First-principles data

With GGA-PBE, we obtain for NaLuTi2O6 (space group No. 38) a density of 5.465 g/cm³, a mean distance to the nearest neighbour of 1.959 Å, a lattice constant a of 7.703 Å, a lattice constant b of 5.435 Å, a lattice constant c of 5.657 Å and a mean distance from the Na site to its 20 nearest neighbours of 3.066 Å.
With GGA-PBEsol, we obtain for IrPdGe2 (space group No. 4) a density of 12.44 g/cm³, a mean distance to the nearest neighbour of 2.579 Å, a lattice constant a of 4.891 Å, a lattice constant b of 4.922 Å, a lattice constant c of 4.924 Å and a β of the conventional cell of 91.69 °.
Calculations on BaPbSn2O6 (space group No. 25) with GGA-PBEsol yield a density of 8.062 g/cm³, a mean distance to the nearest neighbour of 2.181 Å, a lattice constant a of 4.121 Å, a lattice constant b of 8.220 Å, a lattice constant c of 4.122 Å and a mean distance from the Sn site to its 6 nearest neighbours of 2.063 Å.
With GGA-PBE, we obtain for Ga3N2As (space group No. 44) a density of 5.744 g/cm³, a mean distance to the nearest neighbour of 2.061 Å, a lattice constant a of 3.482 Å, a lattice constant b of 10.51 Å, a lattice constant c of 4.930 Å and a mean distance from the N site to its 4 nearest neighbours of 2.029 Å.
Calculations on AlBCTe (space group P3m1) with rVV10 yield a density of 4.654 g/cm³, a mean distance to the nearest neighbour of 2.198 Å, a lattice constant a of 2.898 Å, a lattice constant c of 8.700 Å and a mean distance from the Te site to its 3 nearest neighbours of 2.898 Å.
Calculations on IrNiGe (space group No. 194) with GGA-PBEsol yield a density of 13.61 g/cm³, a mean distance to the nearest neighbour of 2.479 Å, a lattice constant a of 4.164 Å, a lattice constant c of 5.257 Å and a mean distance from the Ir site to its 11 nearest neighbours of 2.628 Å.
With DFT-LDA, we obtain for PdPt2Si3 (space group No. 99) a density of 11.42 g/cm³, a mean distance to the nearest neighbour of 2.425 Å, a lattice constant a of 3.383 Å, a lattice constant c of 14.77 Å and a mean distance from the Pt site to its 10 nearest neighbours of 2.675 Å.
With GGA-PBEsol, we obtain for Sb3GaP4 (space group No. 8) a density of 5.450 g/cm³, a mean distance to the nearest neighbour of 2.539 Å, a lattice constant b of 3.876 Å, a lattice constant c of 6.732 Å, a β of the conventional cell of 104.1 ° and a mean distance from the Sb site to its 4 nearest neighbours of 2.690 Å.
With GGA-PBE, we obtain for cubic SrHfO3 (space group No. 221) a density of 7.265 g/cm³, a mean distance to the nearest neighbour of 2.250 Å, a lattice constant a of 4.156 Å and a mean distance from the Hf site to its 6 nearest neighbours of 2.078 Å. When it is measured, a = 4.08 Å (E2_1 (perovskite type)). When SrHfO3 (orthorhombic perovskite, Pnma) is measured, the density is 7.6 g/cm³.
With GGA-PBEsol, we obtain for Mg4S2SeTe (space group No. 156) a density of 2.952 g/cm³, a mean distance to the nearest neighbour of 2.508 Å, a lattice constant a of 4.178 Å, a lattice constant c of 13.69 Å and a mean distance from the Mg site to its 4 nearest neighbours of 2.567 Å.
Calculations on TiSiO4 (space group No. 216) with r2SCAN meta-GGA yield a density of 1.887 g/cm³, a mean distance to the nearest neighbour of 1.649 Å, a lattice constant a of 7.897 Å and a mean distance from the Ti site to its 4 nearest neighbours of 1.801 Å.
Calculations on GaIn2As3 (space group No. 63) (under an applied pressure of 6 GPa) with GGA-PBE yield a density of 7.008 g/cm³, a mean distance to the nearest neighbour of 2.672 Å and a mean distance from the In site to its 5 nearest neighbours of 2.761 Å.
Calculations on NaLaHf2Se6 (space group Amm2) with GGA-PBE yield a density of 5.750 g/cm³, a mean distance to the nearest neighbour of 2.680 Å, a lattice constant a of 10.41 Å, a lattice constant b of 7.241 Å, a lattice constant c of 7.605 Å and a mean distance from the Se site to its 2 nearest neighbours of 2.630 Å.
With r2SCAN meta-GGA, we obtain for NaSb2 (space group C2/m) a density of 4.428 g/cm³, a mean distance to the nearest neighbour of 2.966 Å, a lattice constant a of 11.76 Å, a lattice constant b of 4.089 Å, a lattice constant c of 8.339 Å and a β of the conventional cell of 94.24 °.
Calculations on AgGaSeTe (space group P4mm) with r2SCAN meta-GGA yield a density of 6.723 g/cm³, a mean distance to the nearest neighbour of 2.851 Å, a lattice constant a of 3.452 Å, a lattice constant c of 7.961 Å and a mean distance from the Ag site to its 13 nearest neighbours of 3.261 Å.
Calculations on Sr2InNbO6 (space group No. 123) with GGA-PBEsol yield a density of 5.833 g/cm³, a mean distance to the nearest neighbour of 2.142 Å, a lattice constant a of 4.070 Å, a lattice constant c of 8.231 Å and a mean distance from the In site to its 6 nearest neighbours of 2.089 Å.
With GGA-PBE, we obtain for MgSn2O3 (space group No. 156) a density of 4.706 g/cm³, a mean distance to the nearest neighbour of 2.122 Å, a lattice constant a of 3.381 Å, a lattice constant c of 22.08 Å and a mean distance from the Sn site to its 4 nearest neighbours of 2.484 Å.
Calculations on SbAlO3 (space group No. 167) with GGA-PBE yield a density of 6.084 g/cm³, a mean distance to the nearest neighbour of 1.999 Å, a lattice constant a of 5.360 Å, a lattice constant c of 12.95 Å and a mean distance from the Sb site to its 12 nearest neighbours of 2.682 Å.
With GGA-PBE, we obtain for Mn2AlNbS6 (space group No. 146) a density of 3.867 g/cm³, a mean distance to the nearest neighbour of 2.408 Å, a lattice constant a of 5.982 Å, a lattice constant c of 17.55 Å and a mean distance from the Mn site to its first shell of neighbours of 2.476 Å.
With GGA-PBEsol, we obtain for Cd3HgS4 (space group No. 156) a density of 5.532 g/cm³, a mean distance to the nearest neighbour of 2.530 Å, a lattice constant a of 4.140 Å, a lattice constant c of 26.94 Å and a mean distance from the S site to its 4 nearest neighbours of 2.532 Å.
Calculations on TiVC2 (space group No. 47) with GGA-PBEsol yield a density of 5.300 g/cm³, a mean distance to the nearest neighbour of 2.080 Å, a lattice constant a of 2.840 Å, a lattice constant b of 3.040 Å, a lattice constant c of 4.457 Å and a mean distance from the C site to its 12 nearest neighbours of 2.473 Å.
With GGA-PBE, we obtain for Re2MoO9 (space group No. 65) a density of 5.621 g/cm³, a lattice constant a of 7.397 Å, a lattice constant b of 12.88 Å, a lattice constant c of 3.798 Å and a mean distance from the Re site to its 6 nearest neighbours of 1.898 Å.
Calculations on Pt2SiGe3 (space group No. 8) with GGA-PBEsol yield a density of 9.039 g/cm³, a mean distance to the nearest neighbour of 2.381 Å, a lattice constant a of 13.41 Å, a lattice constant b of 3.941 Å, a lattice constant c of 4.535 Å and a β of the conventional cell of 102.8 °.
With GGA-PBEsol, we obtain for CdVBi2 (space group No. 166) a density of 10.05 g/cm³, a mean distance to the nearest neighbour of 2.909 Å, a lattice constant a of 3.521 Å, a lattice constant c of 26.83 Å and a mean distance from the V site to its 6 nearest neighbours of 2.789 Å.
Calculations on LaMnGa2 (space group No. 123) with GGA-PBEsol yield a density of 7.353 g/cm³, a mean distance to the nearest neighbour of 2.772 Å, a lattice constant a of 3.284 Å, a lattice constant c of 6.980 Å and a mean distance from the Ga site to its 5 nearest neighbours of 2.656 Å.
Calculations on Sn3SSeTe (space group No. 8) with GGA-PBE yield a density of 5.538 g/cm³, a mean distance to the nearest neighbour of 2.856 Å, a lattice constant a of 18.87 Å, a lattice constant b of 4.310 Å, a lattice constant c of 4.473 Å and a β of the conventional cell of 101.4 °.
Calculations on PbHf3C2Ge2 (space group No. 35) with r2SCAN meta-GGA yield a density of 8.695 g/cm³, a mean distance to the nearest neighbour of 2.284 Å, a lattice constant a of 6.790 Å, a lattice constant b of 8.642 Å, a lattice constant c of 5.936 Å and a mean distance from the Hf site to its 2 nearest neighbours of 2.091 Å.
Calculations on hcp Ag with GGA-PBEsol yield a density of 10.76 g/cm³, a mean distance to the nearest neighbour of 2.849 Å, a lattice constant a of 2.849 Å, a lattice constant c of 4.736 Å and a mean distance from the Ag site to its 12 nearest neighbours of 2.866 Å. As measured, it has a = 2.93, c = 4.79 Å (diffraction). As measured, Ag (phase not stated) has a density of 10.5 g/cm³ (293 K, cubic).
With GGA-PBEsol, we obtain for CdZnS2 (space group No. 160) a density of 4.580 g/cm³, a mean distance to the nearest neighbour of 2.371 Å, a lattice constant a of 3.941 Å, a lattice constant c of 19.56 Å and a shortest distance from Cd to another atom of 2.485 Å.
With GGA-PBEsol, we obtain for AsTaO2Se2 (space group Cmmm) a density of 7.192 g/cm³, a mean distance to the nearest neighbour of 2.247 Å, a lattice constant a of 6.989 Å, a lattice constant b of 9.071 Å, a lattice constant c of 3.247 Å and a mean distance from the As site to its 2 nearest neighbours of 2.259 Å.
With GGA-PBEsol, we obtain for Ni3Cu4Al5 (space group No. 35) a density of 6.053 g/cm³, a mean distance to the nearest neighbour of 2.383 Å, a lattice constant a of 4.605 Å, a lattice constant b of 8.513 Å, a lattice constant c of 7.910 Å and a mean distance from the Ni site to its first shell of neighbours of 2.337 Å.
With GGA-PBEsol, we obtain for Mg7HgSe6Te2 (space group No. 38) a density of 4.058 g/cm³, a mean distance to the nearest neighbour of 2.602 Å, a lattice constant a of 4.317 Å, a lattice constant b of 17.26 Å, a lattice constant c of 12.08 Å and a mean distance from the Mg site to its 4 nearest neighbours of 2.632 Å.